{"formula": "K3B6O10Br", "sg": "R3m, no. 160", "case": "structure relaxed at the r²SCAN level", "xc": "r²SCAN with independent particles and HSE06's gap, where absorption reaches 1 per μm", "theoretical optical band gap [eV]": 6.72}
{"formula": "c-Zr3N4", "sg": "I-43d", "case": "on the r2SCAN structure", "xc": "G0W0 and the Wannier-Mott model, for the lowest exciton, which may be dark or indirect", "remark": "with the binding by the Wannier–Mott model", "theoretical optical band gap [eV]": 1.45, "measured": "band gap 1.6 eV (cubic Th3P4 type, direct; spectroscopy combined with theory, soft X-ray spectroscopy)"}
{"formula": "ZrLa2S5", "sg": "Pnma, no. 62", "case": "structure relaxed at the r²SCAN level", "xc": "r²SCAN with independent particles and HSE06's gap, where absorption reaches 1 per μm", "theoretical optical band gap [eV]": 2.37}
{"formula": "Ta2Mn3O8", "sg": "I4_1/a, no. 88", "case": "at the r2SCAN+U geometry", "xc": "r²SCAN+U with independent particles and HSE06's gap, where absorption reaches 1 per μm", "theoretical optical band gap [eV]": 3.88}
{"formula": "Ba2B10O17", "sg": "P-1, no. 2", "case": "structure relaxed at the r²SCAN level", "xc": "G0W0 and the Bethe-Salpeter equation, for the lowest exciton, which may be dark or indirect", "theoretical optical band gap [eV]": 7.53}
{"formula": "MnGeP2", "sg": "I-42d", "case": "on the r2SCAN structure", "xc": "r²SCAN with independent particles and HSE06's gap, where absorption reaches 1 per μm", "remark": "by direct transitions alone, 0.53 eV above the indirect gap", "theoretical optical band gap [eV]": 2.36}
{"formula": "LuLa3Se6", "sg": "Pnnm, no. 58", "case": "structure from r2SCAN with the rVV10 vdW correction", "xc": "r²SCAN+rVV10 with independent particles and HSE06's gap, where absorption reaches 1 per μm", "theoretical optical band gap [eV]": 1.73, "measured": "band gap 1.26 eV (powder, diffuse reflectance)"}
{"formula": "In2BP3O12", "sg": "P63/m", "case": "on the r2SCAN structure", "xc": "G0W0 and the Bethe-Salpeter equation, for the lowest exciton, which may be dark or indirect", "theoretical optical band gap [eV]": 6.63}
{"formula": "InF3 (indium fluoride)", "sg": "R-3c, no. 167", "case": "structure relaxed at the r²SCAN level", "xc": "G0W0 and the Bethe-Salpeter equation, for the lowest exciton, which may be dark or indirect", "theoretical optical band gap [eV]": 7.50, "measured": "band gap 8.2 eV"}
{"formula": "sillenite-type Bi12GeO20", "case": "structure relaxed at the r²SCAN level", "xc": "r²SCAN with spin-orbit coupling, by independent particles and with the shift to HSE06's gap, where absorption reaches 1 per μm", "remark": "by direct transitions alone, 0.24 eV above the indirect gap", "theoretical optical band gap [eV]": 3.54, "measured": "band gap 3.25 eV (optical)"}
{"formula": "KF", "sg": "Fm-3m", "case": "on the r2SCAN structure", "xc": "G0W0 and the Bethe-Salpeter equation, for the lowest exciton, which may be dark or indirect", "theoretical optical band gap [eV]": 9.04, "measured": "optical gap 9.8 eV (lowest absorption peak)"}
{"formula": "Tl6SeI4", "sg": "P4/mnc", "case": "on the r2SCAN+rVV10 structure", "xc": "G0W0 and the Wannier-Mott model, for the lowest exciton, which may be dark or indirect", "remark": "with the binding by the Wannier–Mott model", "theoretical optical band gap [eV]": 2.44, "measured": "band gap 1.86 eV"}
{"formula": "InSmBa2Te5", "sg": "Cmc2_1, no. 36", "case": "structure from r2SCAN with the rVV10 vdW correction", "xc": "r²SCAN+rVV10 with independent particles and HSE06's gap, where absorption reaches 1 per μm", "remark": "4f levels left out", "theoretical optical band gap [eV]": 1.50}
{"formula": "ZnIn2Te4 (zinc indium telluride)", "sg": "I-4, no. 82", "case": "structure from r2SCAN with the rVV10 vdW correction", "xc": "r²SCAN+rVV10 with independent particles and HSE06's gap, where absorption reaches 1 per μm", "theoretical optical band gap [eV]": 1.79, "measured": "band gap 1.4 eV (indirect, photoconductivity)"}
{"formula": "Cu2CsI3", "sg": "Cmcm, no. 63", "case": "structure from r2SCAN with the rVV10 vdW correction", "xc": "r²SCAN+rVV10 with independent particles and HSE06's gap, where absorption reaches 1 per μm", "theoretical optical band gap [eV]": 3.70}
{"formula": "SnBaS2", "sg": "P2_1/c, no. 14", "case": "structure from r2SCAN with the rVV10 vdW correction", "xc": "r²SCAN+rVV10 with independent particles and HSE06's gap, where absorption reaches 1 per μm", "remark": "by direct transitions alone, 0.22 eV above the indirect gap", "theoretical optical band gap [eV]": 2.60, "measured": "band gap 2.4 eV (monoclinic)"}